DFT results

Compound & Symmetry & Case & Functional & Remark & Result & lab value \\
\hline
V2Ba3O8 & R-3m, no. 166 & - & HSE06 & - & theoretical lowest direct bandgap 5.622 eV & optical gap 3.57 eV (powder, diffuse reflectance edge) \\
Pb3SeO6 & R-3, no. 148 & - & DD-r2SCANH & - & theoretical lowest direct bandgap 3.492 eV & - \\
SrCsCO3F & P-6m2, no. 187 & biaxially strained by -1% in the (11-20) plane & DD-PBE0 & - & theoretical lowest direct bandgap 8.184 eV & - \\
Ca2Y2O4IBr & P4mm & - & GGA-PBEsol & - & theoretical lowest direct bandgap 2.744 eV & - \\
Mg2SnSiN4 & I-4 & -1.5% biaxial strain in the (001) plane & DSH & - & theoretical lowest direct bandgap 4.407 eV & - \\
C3HClTe3 & P21/c & at 2 GPa & DSH & - & theoretical lowest direct bandgap 1.702 eV & - \\
CH4N2Se & Pmc2_1, no. 26 & at a pressure of 1 GPa & DD-r2SCANH & - & theoretical lowest direct bandgap 5.260 eV & - \\
Sc4HgAs4Se & R3m, no. 160 & - & HSE06 & - & theoretical lowest direct bandgap 2.240 eV & - \\
WPb3O6 & Fm-3m, no. 225 & - & r²SCAN & - & theoretical lowest direct bandgap 0.770 eV & - \\
AlScCs2F4Cl4 & I4/mmm, no. 139 & lattice parameters set to Rb2ScAlF4Cl4 values & GGA-PBEsol & - & theoretical lowest direct bandgap 4.660 eV & - \\
Ge2S3H2 & R-3, no. 148 & biaxially strained by +1.5% in the (0001) plane & HSE06+D3 & - & theoretical lowest direct bandgap 3.849 eV; energy relative to the unstrained structure 0.277 meV/atom; direction-averaged in-plane stress σip (positive for tension) 0.164 GPa & - \\
C4H10Se & P2_1, no. 4 & at a pressure of 2 GPa & DD-r2SCANH & - & theoretical lowest direct bandgap 5.995 eV & - \\
V2Cu6S4TeSe3 & Cm, no. 8 & biaxially strained by -0.5% in the (001) plane & HSE06 & - & theoretical lowest direct bandgap 1.826 eV & - \\
NbTaK2O6 & Cm, no. 8 & under uniaxial strain of -1% in the [001] direction & r²SCAN & - & theoretical lowest direct bandgap 2.850 eV & - \\
Ga5NPAs3 & Imm2 & - & HSE06 & - & theoretical lowest direct bandgap 0.925 eV & - \\
ZnHgSe2 & P21/m & - & B3LYP & - & theoretical lowest direct bandgap 1.523 eV & - \\
Zn4SSe2Te & Pmm2 & at 4 GPa & LDA & - & theoretical lowest direct bandgap 1.189 eV & - \\
Sr2Ca2Sb2Se & I4/mmm & at 1 GPa & PBEsol0 & - & theoretical lowest direct bandgap 2.180 eV & - \\
C12H4I4Te2S4 & P-1, no. 2 & - & HSE06+D3(BJ) & - & theoretical lowest direct bandgap 1.445 eV & - \\
Sn3As4 & P-43m, no. 215 & at a pressure of 1 GPa & B3PW91 & - & theoretical lowest direct bandgap 1.697 eV & - \\
SbO2IF8 & P2_1/c, no. 14 & at a pressure of 8 GPa & LDA & - & theoretical lowest direct bandgap 0.987 eV & - \\
GaB2As3 & Imm2, no. 44 & - & optB88-vdW & - & theoretical lowest direct bandgap 1.097 eV & - \\
beta-PbO & - & under uniaxial strain of +0.8% in the [001] direction & r2SCAN+D3(BJ) & - & theoretical lowest direct bandgap 2.707 eV & unstrained PbO (P4/nmm): smallest direct gap 2.84 eV (300 K, optical absorption) \\
enargite-type Cu3PSe4 & - & under uniaxial strain of +3% in the [100] direction & GW (G₀W₀@r2SCAN) & doubtful: the result may owe much to the strain of another method's geometry & theoretical lowest direct bandgap 0.581 eV & unstrained Cu3PSe4 (Pmn21): band gap 1.35 eV (optical band gap) \\
Li4BaSb2 & R-3m, no. 166 & strained +6.75% in shear between [0001] and [11-20] & HSE06 & - & theoretical lowest direct bandgap 1.646 eV; 50th-percentile optical transition energy 3.883 eV & - \\
C10H10F6ClN2P & C2/m, no. 12 & strained +4.5% in shear between [100] and [010] & HSE06+D3 & doubtful: the differences between the cells may be largely numerical noise or rounding & theoretical lowest direct bandgap 5.456 eV & - \\
BeHg3S4 & P-43m & at 0.5 GPa & WC & - & theoretical lowest direct bandgap 0.510 eV & - \\
orthorhombic PbCsBr3 & - & under uniaxial strain of -0.8% in the [010] direction & GGA-PBEsol & - & theoretical lowest direct bandgap 2.868 eV & - \\
MoO2 & R3m & - & DD-r2SCANH & - & theoretical lowest direct bandgap 2.143 eV & - \\
CH3Cl3Sn & Pnma & at 3 GPa & r2SCAN0 & - & theoretical lowest direct bandgap 6.136 eV & - \\
GaBr2I & C2/m, no. 12 & at a pressure of 2 GPa & HSE06+D3(BJ) & - & theoretical lowest direct bandgap 3.795 eV & - \\
CdO & P63mc & at 4 GPa & HSE06 & - & theoretical lowest direct bandgap 1.045 eV & CdO (rock salt, Fm-3m) at ambient pressure: smallest direct gap 2.3 eV \\